{"formula": "Cu2ZnGe5P8", "sg": "No. 81", "xc": "HISS", "calculated HISS band gap [eV]": 0.77}
{"formula": "SrPtSn", "sg": "P-62m", "xc": "DFT-PBEsol", "volume per atom [Å3/atom]": 23.4, "measured": "SrPtSn (Pnma): volume 23.97 Å³/atom (diffraction)"}
{"formula": "HfFeSn", "sg": "No. 216", "case": "elements: metals", "xc": "DFT (r2SCAN)", "remark": "another defect is cheaper", "minimum swap energy ΔE_swap over pairs of unlike atoms [eV]": 2.54}
{"formula": "CaHf4CN4", "sg": "No. 166", "xc": "DFT-PBEsol", "shear modulus [GPa]": 170, "E [GPa]": 409}
{"formula": "Zr19Te20", "sg": "No. 6", "xc": "DFT (r2SCAN)", "ρ [g/cm3]": 7.33, "E_compound − E_competing phases [meV per atom]": 20, "cohesive energy per atom [eV atom⁻¹]": 4.96, "Fermi-level density of states [per eV per atom]": 0.22}
{"formula": "Hf5NiSb3 (0001) surface", "sg": "No. 193", "case": "nonmagnetic calculation", "xc": "DFT (r2SCAN)", "electron work function [eV]": 3.44}
{"formula": "GdAg8Ga7O8S8", "sg": "No. 1", "xc": "DFT (r2SCAN)", "remark": "the magnetic order is undecided", "net magnetic moment μ [Bohr magnetons per atom]": 0.22}
{"formula": "Mg2C3", "sg": "No. 12", "xc": "DFT (r2SCAN)", "r2SCAN high-frequency relative permittivity": 6.48}
{"formula": "CaTi2O5", "sg": "P21", "xc": "hybrid DFT (HSE06)", "net magnetic moment μ [Bohr magnetons per atom]": 0.00}
{"formula": "3C-GaP (110) surface", "xc": "r2SCAN+rVV10", "electron affinity (semilocal DFT) [eV]": 3.74, "E_vac − E_VBM (semilocal DFT) [eV]": 5.52, "measured": "electron affinity 3.45 eV (single crystal, (110) face, cleaved surface, approximate preliminary value, photoemission), ionisation energy 6.01 eV ((110) face)"}
{"formula": "PdCu6", "sg": "No. 166", "xc": "DFT (r2SCAN)", "E_form [eV atom⁻¹]": -0.01}
{"formula": "Mo3Co2Si3", "sg": "No. 6", "xc": "DFT (r2SCAN)", "bulk modulus B0 [GPa]": 261}
{"formula": "BaGd4Si3O13", "sg": "P63", "xc": "hybrid DFT (HSE06)", "calculated lowest direct bandgap [eV]": 6.20}
{"formula": "K2ScTe2", "sg": "P-3m1", "xc": "r2SCAN+rVV10", "volume per atom [Å3/atom]": 39.0}
{"formula": "LiZn2BS4", "sg": "No. 82", "xc": "DFT (r2SCAN)", "conduction-band effective mass [m_e]": 0.43}
{"formula": "Zn2ScAlO5", "sg": "No. 194", "xc": "DFT (r2SCAN)", "net magnetic moment μ [Bohr magnetons per atom]": 0.00}
{"formula": "Hf3Ni2Si3", "sg": "No. 63", "case": "N interstitial defect (N_i)", "xc": "DFT (r2SCAN)", "change in total magnetic moment of the cell on adding one N atom [μ_B]": 0.00}
{"formula": "K4Ba10CuNb15O50", "sg": "No. 10", "xc": "DFT (r2SCAN)", "net magnetic moment μ [Bohr magnetons per atom]": 0.00}
{"formula": "GdO(OH)", "sg": "No. 11", "xc": "an estimate of Ce³⁺'s light (PBEsol ΔSCF and a learned potential's force constants, scaled to measurement)", "estimated Ce³⁺ 5d→4f emission energy [eV]": 3.01}
{"formula": "Cu2Ni4(TeO6)(TeO3)2", "sg": "P-1", "xc": "r2SCAN+U", "max. atomic moment [μ_B]": 1.69, "volume magnetization μ0M [T]": 0.00, "magnetic energy difference ΔE = E_other − EFM (lowest-energy other order) [meV per magnetic atom]": -7}
{"formula": "La3TaS7", "sg": "No. 173", "xc": "DFT (r2SCAN)", "net magnetic moment μ [Bohr magnetons per atom]": 0.00}
{"formula": "Mg3Mo2F12 (110) surface", "sg": "No. 113", "xc": "DFT (r2SCAN)", "CO adsorption energy with the functional used in this calculation [eV]": -1.66, "adsorbate bond length d(CO) [Å]": 1.129}
{"formula": "Dy2O3", "sg": "No. 62", "xc": "hybrid DFT (HSE06)", "remark": "4f levels left out", "calculated band gap [eV]": 4.16, "measured": "Dy2O3 (Ia-3): band gap 5.0 eV"}
{"formula": "guanajuatite (Bi2Se3)", "xc": "r2SCAN+rVV10", "bulk modulus B0 [GPa]": 36, "measured": "Bi2Se3 (rhombohedral tetradymite, R-3m): bulk modulus 53 GPa (300 K, high-pressure powder XRD)"}
{"formula": "Ruddlesden-Popper Ba2SnO4", "xc": "r2SCAN+rVV10", "E_form [eV atom⁻¹]": -2.70}
{"formula": "CsRuPtGe2", "sg": "No. 119", "xc": "revTPSS", "volume per atom [Å3/atom]": 24.6}
{"formula": "Ga4SnSe7 (100) surface", "sg": "No. 7", "xc": "r2SCAN+rVV10", "γ_surf [J m⁻²]": 0.42}
{"formula": "GeSbTe3", "sg": "No. 166", "case": "nonmagnetic calculation", "xc": "r2SCAN+rVV10", "calculated band gap [eV]": 0.00}
{"formula": "CaMgTe2", "sg": "R-3m", "xc": "an optimally tuned hybrid with spin-orbit coupling", "calculated band gap [eV]": 2.59}
{"formula": "Na6WN4", "sg": "P63mc", "case": "neutral N vacancy", "xc": "DFT (r2SCAN)", "vacancy-induced Δμ_tot [μ_B]": 1}
{"formula": "NaCeZr2N4", "sg": "R-3m", "case": "(0001) surface", "xc": "DFT-PBEsol", "electron work function [eV]": 1.90}
{"formula": "TlNi2GeO3(AsO4)", "sg": "R-3", "xc": "r2SCAN+U+rVV10", "E_form [eV atom⁻¹]": -1.47}